{"compound": "MgIn14TcO24", "space_group": "P-1", "method": "DFT-HSE06", "calculated minimum vertical gap between the valence and conduction bands [eV]": 2.26}
{"compound": "CdCl2", "space_group": "P42/mnm", "measured": "CdCl2 (R-3m): band gap 6.4 eV (single crystal, near-normal-incidence reflectance)", "method": "DFT-HSE06", "calculated minimum vertical gap between the valence and conduction bands [eV]": 4.00}
{"compound": "ordered Rb2Se0.5S0.5", "space_group": "P4/mmm", "method": "DFT-HSE06", "calculated minimum vertical gap between the valence and conduction bands [eV]": 2.81, "bandgap calculated with spin–orbit coupling (SOC) [eV]": 2.75}
{"compound": "La2InO2", "space_group": "I4/mmm", "method": "r2SCAN+rVV10", "calculated minimum vertical gap between the valence and conduction bands [eV]": 0.37}